DFT results

When V2O5 (Pmmn) is measured, the optical gap is 2.31 eV (powder, diffuse reflectance). r2SCAN+U predicts that tetragonal V2O5 (P-4m2) has a computed E_gap of 1.38 eV.
evGW0 predicts that orthorhombic YScS3 (Pnma) has a computed E_gap of 3.47 eV.
r2SCAN+rVV10 gives tetragonal SrMnGe (P4/nmm) a heat of formation of -0.19 eV per atom.
r2SCAN+rVV10 predicts that rhombohedral HfSnO3 (R-3) (remark: no self-trapped carrier was found) has a self-trapping energy for holes of 0.00 eV.
hybrid DFT (HSE06) predicts that Al2S3 (R-3c) has a cell volume per atom of 17.1 A^3/atom.
r2SCAN+rVV10 gives ThRh2As (Cmcm) a heat of formation of -0.98 eV per atom.
r2SCAN+rVV10 predicts that rhombohedral Pr9In2As8 (R-3m) has a decomposition energy ΔEd (compound minus competing phases) of 28 meV atom⁻¹ and a total DOS at the Fermi energy of 0.16 per eV per atom.
DFT (r2SCAN) gives hexagonal HfNiSb (P63mc) a magnetic moment of 0.00 μB per atom.
DD-r2SCANH with spin-orbit coupling predicts that monoclinic Zn2In2GaAs3Te2 (C2) has a computed E_gap of 1.11 eV.
DFT (r2SCAN) predicts that the (102) surface of CuMg2InS4 (I-42m) has a surface energy σ of 0.64 J/m^2.
DFT (r2SCAN) gives monoclinic Ca2Ir2In (C2/c) a bulk modulus K of 80 GPa.
DFT (r2SCAN) predicts that tetragonal BaLaTh2Sb3Te (P4/mmm) has a heat of formation of -1.36 eV per atom.
DFT (r2SCAN) predicts that the (102) surface of Zn2SnGeAs4 (I-4) has a surface energy σ of 0.72 J/m^2.
DFT (r2SCAN) predicts that a (110)-oriented surface of cubic Sc2RuAl (Fm-3m) has a surface energy σ of 1.58 J/m^2.
r2SCAN+rVV10 predicts that cubic Sr4O3 (Pm-3m) has a γ (most stable face and termination) of 0.53 J/m^2.
r2SCAN+rVV10 predicts that Li2BaBi4O12 (R-3) has a cell volume per atom of 14.7 A^3/atom.
hybrid DFT (HSE06) predicts that tetragonal CsIn8As7Te2 (P-4m2) has a computed E_gap of 0.51 eV.
hybrid DFT (HSE06) gives KSi (I41/acd) a computed smallest direct band-gap energy Eg,dir of 2.01 eV.
DFT (r2SCAN) predicts that the (11-1) surface of Sr10As2Se7 (P21/c) (remark: may be polar) has a surface energy σ of 0.55 J/m^2.
r2SCAN+rVV10 predicts that rhombohedral Sc2GeTe4 (R-3m) has a modulus of rigidity of 21 GPa and an elastic modulus of 53 GPa.
r2SCAN+rVV10 predicts that rhombohedral BaSrZnTeO6 (R-3) has a magnetic moment of 0.00 μB per atom.
hybrid DFT (HSE06) gives trigonal Mg5Bi2Te2 (P-3m1) a computed smallest direct band-gap energy Eg,dir of 1.43 eV and a computed Eg (with SOC) of 0.48 eV.
DFT (r2SCAN) predicts that a (0001)-oriented surface of rhombohedral Ta3C2As2 (R-3m) has a WF of 5.67 eV.
r2SCAN+rVV10 gives triclinic Cu2CdSiS4 (P-1) a bulk modulus K of 44 GPa.
DFT (r2SCAN) gives a (01-18)-oriented surface of rhombohedral Lu2Mg2NiCuBi4 (R3m) (remark: on the second side of (01−18), with the saddle 0.58 eV below the gas) an activation barrier Ea for dissociative adsorption of H2(g) calculated with the r2SCAN functional of 0 eV.
DFT (r2SCAN) predicts that orthorhombic BaCl2 (Pnma) has a modulus of rigidity of 13 GPa and an elastic modulus of 34 GPa.
DFT (r2SCAN) gives triclinic Ba24In15SbP32 (P1) a density of 4.63 g cm⁻³, a decomposition energy ΔEd (compound minus competing phases) of 22 meV atom⁻¹ and an energy of cohesion of 3.72 eV per atom.
DFT (r2SCAN) gives hexagonal CsC9 (P6/mmm) a cell volume per atom of 13.7 A^3/atom.
DFT (r2SCAN) gives monoclinic Sc4ZrN4 (C2/m) a bulk modulus K of 177 GPa.
r2SCAN+rVV10 predicts that tetragonal LiCuAl2Se4 (I-4) has a density of 4.16 g cm⁻³, a decomposition energy ΔEd (compound minus competing phases) of 6 meV atom⁻¹ and an energy of cohesion of 3.99 eV per atom.
r2SCAN+rVV10 predicts that a (100)-oriented surface of orthorhombic GeSi2O6 (Pnma) (against: GaAs) has a semilocal IP of 8.74 eV and a semilocal electron affinity χ = E_vac − EC of 3.96 eV.
DFT (r2SCAN) gives rhombohedral Cu3Cd2Ga (R-3m) a computed E_gap of 0.00 eV.